Simulation summary

[HSE06+D3] monoclinic Hg2P2Se6 (space group C2/c): net spin moment = 0.00 μB per atom
[DFT (r2SCAN)] cubic Ra7Ba25O32 (space group Pm-3m): clamped-ion dielectric permittivity ε(∞) = 3.89, wavenumber of the lowest optical phonon at the Γ point = 49 cm-1, highest Γ-point phonon frequency including LO–TO splitting = 407 cm-1
[r²SCAN+rVV10] rhombohedral Cs3C8 (space group R-3m): formation energy = -0.05 eV atom⁻¹
[DD-r²SCANH with spin-orbit coupling] Rb2AgCl3 (space group Pnma): lowest direct band-to-band transition energy minus band gap in DD-r2SCANH = 0.00 eV
[hybrid DFT (HSE06)] rhombohedral NaPaO3 (space group R-3): computed minimum direct band gap = 5.40 eV
[hybrid DFT (HSE06)] La4AsO4I (space group Cmmm): computed bandgap = 2.30 eV
[DFT (r2SCAN)] EuNbF6 (space group P-1): formation energy = -3.58 eV atom⁻¹
[DFT (r2SCAN)] LiSrAlF6 (space group P-31c): ρ = 3.43 g/cc, E_compound − E_competing phases = -5 meV/atom, cohesive energy = 5.23 eV atom⁻¹ [measured: density 3.45 g/cm³ (trigonal, 300 K)]
[r²SCAN+rVV10] orthorhombic Ba2YGaTe5 (space group Cmc21): formation energy = -1.55 eV atom⁻¹
[DFT (r2SCAN)] hexagonal Li2MoN2 (space group P63/mmc): net spin moment = 0.00 μB per atom
[r²SCAN+rVV10] trigonal AcSnI (space group P-3m1): energy per unit area required to peel a layer from the bulk = 11.4 meV/Å^2
[DFT (r2SCAN)] nisbite (nickel diantimonide), (101) surface, without spin polarization: work function Φ = 4.75 eV
[our DFT code (PBE)] lanthanum on a film of 2 AlP atomic layers on (110)-oriented GaP: ΦBn = 1.42 eV, work of separation W_sep = 2.07 J/m^2, Schottky barrier pinning factor (S) = 0.11
[rev-vdW-DF2] rhombohedral CsRbO (space group R-3m): formation energy = -1.09 eV atom⁻¹
[DFT (r2SCAN)] monoclinic Sm4N2Se3 (space group C2/m): average volume per atom = 24.6 A^3/atom
[DFT (PBEsol)] Li4MoO5 (space group C2/c): average volume per atom = 10.1 A^3/atom [measured: Li4MoO5 (P-1): volume 8.91 Å³/atom (diffraction)]
[HSE06+D3] monoclinic In(TeO3)Cl (space group P21/c): computed minimum direct band gap = 4.58 eV, ρ = 5.62 g/cc, E_compound − E_competing phases = -16 meV/atom
[DFT (r2SCAN)] monoclinic Ca2Ni2Al (space group C2/c): average volume per atom = 19.5 A^3/atom
[rev-vdW-DF2] tetragonal Ag2MgF4 (space group I4/mmm): formation energy = -2.10 eV atom⁻¹
[DFT (r2SCAN)] (10-13) hexagonal BeWN2 surface (space group P63mc) (remark: may be polar): surface formation energy = 2.94 J/m^2
[DFT (r2SCAN)] BaRhGe (space group Pnma): ρ = 6.32 g/cc, cohesive energy = 4.49 eV atom⁻¹, N(EF) = 0.25 per eV per atom
[DFT (PBE)] +1% strained surface of F–Si–O–Si(O)–CH3 dimers: ΔE(strain + steric) = 0.51 eV per dimer
[DFT (PBE)] CsCaAl6Si2 (space group P4/mmm): formation energy = -0.10 eV atom⁻¹
[hybrid DFT (HSE06)] trigonal HfSn2S6 (space group P-31m): computed bandgap = 1.54 eV
[r²SCAN+rVV10] tetragonal Ca2HgN2 (space group I4/mmm): formation energy = -0.73 eV atom⁻¹
[DFT (r2SCAN)] Pr3Pt2P (space group Cmmm): average volume per atom = 25.5 A^3/atom
[r²SCAN, with faces that PET-OMat relaxed and DFT didn't] trigonal Zr2N2Te (space group P-3m1): nanoparticle formation energy at a size of 5 nm, from slabs relaxed only with a machine-learned interatomic potential = -1.559 eV atom⁻¹
[DFT (PBE)] LiO (space group Fm-3m): maximum local magnetic moment = 0.91 μ_B, Js = 0.67 T, magnitude of the spin polarization at the Fermi level = 100 %, energy of the lowest non-ferromagnetic order relative to the ferromagnetic state = 102 meV per magnetic atom
[DFT (r2SCAN)] orthorhombic LiTiO(PO4) (lithium titanyl phosphate) (space group Pnnm): average volume per atom = 11.7 A^3/atom [measured: LiTiO(PO4) (Pnma): volume 10.67 Å³/atom (diffraction)]
[VASP (PBEsol with hybrid band edges)] AlSb–33% AlAs solid solution with 10^18.93 cm⁻³ Zn doping, grown at 750 °C (anion share 0.5): base-10 logarithm of the hole concentration per cm³ = 18.71, acceptor energy level = 0.0537 eV, chemical potential excess over saturation = -0.157 eV
[RPBE] Pd-terminated Pd/Rh bilayer supported on Ag(111): d-band centroid = -1.83 eV
[hybrid DFT (HSE06)] Y3Ga5O12 (space group Ia-3d): computed bandgap = 5.35 eV [measured: optical gap 5.93 eV (8 K, host exciton peak)]